Computed values

## Al₂PSb in P3m1, No. 156
DFT-PBEsol results
D_calc: 3.495 g/cm^3
avg. NN distance rNN: 2.459 Å
unit-cell parameter a: 4.103 Å
unit cell dimension c: 20.21 Å
average distance from the Sb site to its 4 nearest neighbors: 2.601 Å

## Ti₄V₂CN in P3̄m1, No. 164
DFT-PBEsol results
D_calc: 5.230 g/cm^3
avg. NN distance rNN: 2.251 Å
unit-cell parameter a: 2.908 Å
unit cell dimension c: 13.85 Å
average distance from the V site to its 12 nearest neighbors: 2.856 Å

## YBiCr2O6 in R3
DFT-PBE results
D_calc: 6.524 g/cm^3
avg. NN distance rNN: 2.085 Å
unit-cell parameter a: 5.531 Å
unit cell dimension c: 14.35 Å
average distance from the Y site to its 6 nearest neighbors: 2.259 Å

## TaZrTi2O8 in Cmm2
DFT-PBEsol results
D_calc: 6.044 g/cm^3
avg. NN distance rNN: 1.979 Å
unit-cell parameter a: 6.628 Å
b-axis lattice constant: 6.715 Å
unit cell dimension c: 6.122 Å
average distance from the Ta site to its 6 nearest neighbors: 1.995 Å

## SnS2 in P42/mnm
PBE+D3(BJ) results
D_calc: 4.334 g/cm^3
avg. NN distance rNN: 2.525 Å
unit-cell parameter a: 6.071 Å
unit cell dimension c: 3.801 Å
minimum nearest-neighbour distance for Sn: 2.525 Å
observed: SnS2 (P-3m1): density = 4.5 g/cm³ (288 to 298 K)

## InGaSb₂ in F4̄3m, No. 216
DFT-PBEsol results
D_calc: 5.622 g/cm^3
avg. NN distance rNN: 2.705 Å
unit-cell parameter a: 12.65 Å

## Bi in Fm3̄m, No. 225
DFT-PBEsol results
D_calc: 11.51 g/cm^3
avg. NN distance rNN: 3.493 Å
unit-cell parameter a: 4.940 Å
minimum nearest-neighbour distance for Bi: 3.493 Å
observed: Bi (rhombohedral, R-3m): density = 9.8 g/cm³ (298 K)

## rutile WO₂
DFT-PBEsol results
D_calc: 10.92 g/cm^3
avg. NN distance rNN: 1.966 Å
unit cell dimension c: 2.675 Å
observed: WO2 (monoclinic, P21/c): density = 10.82 g/cm³ (X-ray density)

## ZrS in P6₃/mmc, No. 194
DFT-PBEsol results
D_calc: 5.990 g/cm^3
avg. NN distance rNN: 2.612 Å
unit-cell parameter a: 3.356 Å
unit cell dimension c: 7.007 Å
average distance from the Zr site to its 6 nearest neighbors: 2.612 Å

## Hg₄SeTe₃ in R3m, No. 160
DFT-PBEsol results
D_calc: 7.909 g/cm^3
avg. NN distance rNN: 2.760 Å
unit-cell parameter a: 4.547 Å
unit cell dimension c: 44.48 Å
average distance from the Hg site to its 4 nearest neighbors: 2.784 Å

## MgAgAs-type TiPtGe
DFT-PBE results
D_calc: 9.763 g/cm^3
avg. NN distance rNN: 2.593 Å
unit-cell parameter a: 5.988 Å
average distance from the Ti site to its 4 nearest neighbors: 2.593 Å
observed: a = 5.935 Å (powder, diffraction)

## NbSSe in P3̄m1, No. 164
PBE+D3(BJ) results
D_calc: 5.660 g/cm^3
avg. NN distance rNN: 2.505 Å
unit-cell parameter a: 3.367 Å
unit cell dimension c: 12.19 Å
average distance from the Nb site to its 6 nearest neighbors: 2.530 Å